Calculated properties

MACE-MPA-0 (machine-learned potential) run on Zr2Sc2InGa in P-6m2 finished: V/N = 22 Å3/atom
DFT-LDA run on tetragonal TiBrCl in No. 129 finished: V/N = 20 Å3/atom
GGA-PBE run on orthorhombic LiTaO3 in No. 63 finished: V/N = 15 Å3/atom [measured: LiTaO3 (R3c): volume = 10.56 Å³/atom (diffraction)]
GGA-PBEsol run on MnP-type WP in No. 62 finished: V/N = 14 Å3/atom [measured: volume = 14.39 Å³/atom (diffraction)]
GGA-PBEsol run on monoclinic Lu4O3S3 in No. 6 finished: V/N = 17 Å3/atom
GGA-PBEsol run on rhombohedral Hf3ZrMoWN6 in No. 146 finished: V/N = 11 Å3/atom
GGA-PBEsol run on CaBi2 in Cmcm finished: V/N = 30 Å3/atom [measured: volume = 30.82 Å³/atom (diffraction)]
SevenNet-0 (machine-learned potential) run on fcc Ni finished: V/N = 11 Å3/atom [measured: volume = 10.94 Å³/atom (293 K, diffraction)]
PBE+D3(BJ) run on SrHfTe6 in Amm2 finished: V/N = 29 Å3/atom
GGA-PBEsol run on L11 CoPt finished: V/N = 13 Å3/atom [measured: CoPt (P4/mmm): volume = 13.34 Å³/atom (diffraction)]
GGA-PBEsol run on monoclinic Cs3P2BrCl8 in No. 12 finished: V/N = 29 Å3/atom
DFT-LDA run on monoclinic WMo3Te8 in No. 6 finished: V/N = 25 Å3/atom